Computed values

GeBi₄Te₇ (P-3m1), iridium substitutional on bismuth (site 2 of 2), 1 out of 12 / HISS / calculated widest gap near the Fermi level: 1.062 eV / calculated gap between filled and empty levels: 1.062 eV; vs measured: undoped GeBi4Te7 (P-3m1): band gap 0.22 eV (0 K)
orthorhombic Cd₂SnO₄, Pb(Cd), 1 out of 8 / GW (G₀W₀@HSE06) / calculated widest gap near the Fermi level: 2.382 eV / calculated gap between filled and empty levels: 2.382 eV
trigonal Cd₃Hg₃S₄Te₂ (P3m1), V(S)× (site 1 of 4), 48-atom supercell / CAM-B3LYP+SOC / calculated widest gap near the Fermi level: 2.207 eV / calculated gap between filled and empty levels: 2.207 eV
monoclinic PbSiO₃ (P2/c) / PBEsol / calculated widest gap near the Fermi level: 3.087 eV / calculated gap between filled and empty levels: 3.087 eV
γ-GaSe (R3m) / r²SCAN0 / calculated widest gap near the Fermi level: 2.776 eV / calculated gap between filled and empty levels: 2.776 eV; vs measured: band gap 2.0 eV
triclinic In₄Al₂P₅Sb (P1), S(P) (site 5 of 5), 1 out of 10 / PBEsol / calculated widest gap near the Fermi level: 0.370 eV / calculated gap between filled and empty levels: 0.000 eV
Tl3ClBr2 (C2/m) / WC / calculated widest gap near the Fermi level: 2.073 eV / calculated gap between filled and empty levels: 2.073 eV
BaPdAsO5 (C2/c) / MN12-SX / calculated widest gap near the Fermi level: 1.905 eV / calculated gap between filled and empty levels: 0.065 eV
trigonal RbLiPdF₆ (P312), V(F)×, 27-atom supercell / HSE12s / calculated widest gap near the Fermi level: 4.114 eV / calculated gap between filled and empty levels: 4.114 eV / net spin moment of the cell: 1 μB / largest spin moment on one atom: 0.630 μB
c-Zr3N4 (I-43d) / r²SCAN+rVV10+SOC / calculated widest gap near the Fermi level: 0.962 eV / calculated gap between filled and empty levels: 0.962 eV; vs measured: band gap 1.6 eV (cubic (c-Zr3N4))
wolframite-type GaTaO₄ (P2/c), Zr(Ga), 1 out of 4 / HSE06 / calculated widest gap near the Fermi level: 4.710 eV / calculated gap between filled and empty levels: 0.000 eV; vs measured: undoped GaTaO4 (P2/c): band gap 4.61 eV (powder, diffuse reflectance)
KClF2 (R-3m) / DD-r²SCANH / calculated widest gap near the Fermi level: 8.627 eV / calculated gap between filled and empty levels: 8.627 eV